DFT results

When monoclinic RhCuLi2O4 (P2/m, No. 10) is calculated with r2SCAN meta-GGA, the lattice constant a is 5.329 Å, the lattice constant b is 2.808 Å and the lattice constant c is 5.593 Å.

When the point defect Bi_Sb in hexagonal PtLaSb (P63/mmc, No. 194) (1 in 8) is calculated with DFT (PBEsol) (remark: doubtful: the cell's symmetry or starting geometry may have kept it from a lower structure), the lattice constant a is 4.571 Å, the lattice constant c is 8.201 Å, the mean distance from the doped site to its 3 nearest neighbours is 2.721 Å and the change in volume per atom is 0.574 %.

When monoclinic Pb6S5Te (C2/m, No. 12) is calculated with r2SCAN meta-GGA, the lattice constant a is 7.423 Å, the lattice constant b is 12.93 Å and the lattice constant c is 7.440 Å.

We ran HSE06 hybrid DFT on monoclinic SnCs2Sb2 (C2/c, No. 15) and found that its lattice constant a is 11.10 Å, its lattice constant b is 15.64 Å and its lattice constant c is 7.536 Å.

We ran r2SCAN meta-GGA on the point defect Si_Al (site 2 of 5) in monoclinic Al5In3PAs7 (Cm, No. 8) (1 in 15) and found that its lattice constant a is 7.128 Å, its lattice constant b is 4.112 Å, its lattice constant c is 26.97 Å, its mean distance from the doped site to its 4 nearest neighbours is 2.447 Å and its change in volume per atom is 0.229 %.

When Si substituting for P in BaNbP2O8 (P-3m1) (1 in 6) is calculated with r2SCAN meta-GGA, the lattice constant a is 5.254 Å, the lattice constant c is 7.448 Å, the mean distance from the doped site to its 4 nearest neighbours is 1.618 Å and the change in volume per atom is 0.434 %.

We ran r2SCAN meta-GGA on the point defect Na_Ba in rhombohedral NbTlBa2O6 (R-3, No. 148) (1 in 8) and found that its lattice constant a is 5.957 Å, its lattice constant c is 14.49 Å, its mean distance from the doped site to its 12 nearest neighbours is 3.019 Å and its change in volume per atom is -0.796 %.

We ran r2SCAN meta-GGA on the point defect Ag_Cu in trigonal Al3Cu2NiZr3 (P31m, No. 157) (1 in 6) and found that its lattice constant a is 6.554 Å, its lattice constant c is 3.995 Å, its mean distance from the doped site to its 9 nearest neighbours is 2.782 Å and its change in volume per atom is 1.542 %.

When Ba3Hf2O7 (I4/mmm) is calculated with r2SCAN meta-GGA, the lattice constant a is 4.161 Å and the lattice constant c is 21.78 Å.

When cubic GaIrTiMg (F-43m, No. 216) is calculated with r2SCAN meta-GGA, the lattice constant a is 6.202 Å, the density is 9.301 g/cm³, the mean distance to the nearest neighbour is 2.686 Å and the shortest distance between two atoms is 2.686 Å.

We ran r2SCAN meta-GGA on cubic FeGe (Pm-3m, No. 221) and found that its lattice constant a is 2.858 Å, its density is 9.135 g/cm³, its mean distance to the nearest neighbour is 2.475 Å and its mean distance from Ge to its 8 nearest neighbours is 2.475 Å.

When Pd8Te (I4/mmm) is calculated with r2SCAN meta-GGA, the lattice constant a is 8.318 Å, the lattice constant c is 4.052 Å, the density is 11.60 g/cm³, the mean distance to the nearest neighbour is 2.760 Å and the shortest distance between two atoms is 2.757 Å.

We ran r2SCAN meta-GGA on the point defect Hf_Sc in tetragonal In5PdSc (P4/mmm, No. 123) (1 in 4) and found that its lattice constant a is 4.641 Å, its lattice constant c is 7.223 Å, its mean distance from the doped site to its 14 nearest neighbours is 3.236 Å and its change in volume per atom is -0.352 %.

We ran r2SCAN meta-GGA on antiperovskite InNi3N and found that its lattice constant a is 3.837 Å. Measurements on it find a = 3.845 Å (powder diffraction).

When the point defect Ag_Zn (site 3 of 3) in trigonal Zn3Cd3S4Te2 (P3m1, No. 156) (1 in 12) is calculated with r2SCAN meta-GGA, the lattice constant a is 4.150 Å, the lattice constant c is 20.49 Å, the mean distance from the doped site to its 4 nearest neighbours is 2.653 Å and the change in volume per atom is 0.331 %.

When CaZnSbH (P3m1) is calculated with r2SCAN meta-GGA, the lattice constant a is 4.331 Å and the lattice constant c is 4.828 Å.